## Co2Sn3Te3 [R-3, no. 148]
DFT (r2SCAN) results
electronic part of the relative permittivity at the r²SCAN level: 21.95

## Ba2YNbO6 [Fm-3m, no. 225]
DFT (r2SCAN) results
electronic part of the relative permittivity at the r²SCAN level: 4.43

## MgSe [I41md]
DFT (r2SCAN) results
electronic part of the relative permittivity at the r²SCAN level: 3.61
experimental value: MgSe (rock-salt, Fm-3m): electronic permittivity 5.95

## Tl2HgCd3Te5 [Cm, no. 8]
DFT (r2SCAN) results
electronic part of the relative permittivity at the r²SCAN level: 10.53

## Li11TiP5 [Cm, no. 8]
DFT (r2SCAN) results
electronic part of the relative permittivity at the r²SCAN level: 7.66

## K2Ca2NClF2 [R-3m]
DFT (r2SCAN) results
electronic part of the relative permittivity at the r²SCAN level: 3.01

## Tl2Ca2O5 [Cmc21]
DFT (r2SCAN) results
electronic part of the relative permittivity at the r²SCAN level: 5.00

## Al4Si4C7 [R-3m, no. 166]
DFT (r2SCAN) results
electronic part of the relative permittivity at the r²SCAN level: 6.96

## Ba2Sr2Ca(BO3)3Cl [C2221, no. 20]
DFT (r2SCAN) results
electronic part of the relative permittivity at the r²SCAN level: 3.04

## NaNbO3 [Cmcm, no. 63]
DFT (r2SCAN) results
electronic part of the relative permittivity at the r²SCAN level: 4.71

## akimotoite (MgSiO3) [R-3, no. 148]
DFT (r2SCAN) results
electronic part of the relative permittivity at the r²SCAN level: 3.00
experimental value: MgSiO3 (Pbca): electronic permittivity 2.69 (along b, 60 K, polarised infrared reflectance)

## BaHf(BO3)2 [R-3c, no. 167]
DFT (r2SCAN) results
electronic part of the relative permittivity at the r²SCAN level: 3.18

## o-P2O5
DFT (r2SCAN) results
electronic part of the relative permittivity at the r²SCAN level: 2.44

## AlVO4-type AlPO4
DFT (r2SCAN) results
electronic part of the relative permittivity at the r²SCAN level: 2.70
experimental value: AlPO4 (P3221): electronic permittivity 2.35 (along c, optical value quoted from Weber's handbook)

## Bi2O3 [P42/m, no. 84]
DFT (r2SCAN) results
electronic part of the relative permittivity at the r²SCAN level: 5.68

## anti-K2NiF4-type Ca4As2O
DFT (r2SCAN) results
electronic part of the relative permittivity at the r²SCAN level: 6.93